compound & space group & case & theory & result & observed \\
\hline
TiMoSe4 & P-6m2 & Nb substituting for Ti, 25% Nb & r²SCAN & DOS within ~0.4 eV of E$_{F}$ 0.331 states/eV per atom & - \\
Mo1 Ni1 Si1 (110) surface & F$\bar{4}$3m & 5.9 Å film & GGA-PBE & calculated band-gap energy 0.0 eV & - \\
ordered PtGe$_{0.5}$Si$_{0.5}$ & - & slab cut parallel to the (010) plane, about 12 Å thick (on the ordered crystal's own axes) & GGA-PBE & cell parameter a 3.687 Å; b 5.749 Å; mean distance to the closest neighbouring atom 2.420 Å; distance between the outermost atomic planes 10.69 Å & - \\
Fe1 Ni4 & C2/m & - & GGA-PBE & magnetization M 1.0 μB per atom & Fe0.2Ni0.8 (alloy, Fm-3m): saturation moment per atom 1.06 μB (magnetization below 5 K) \\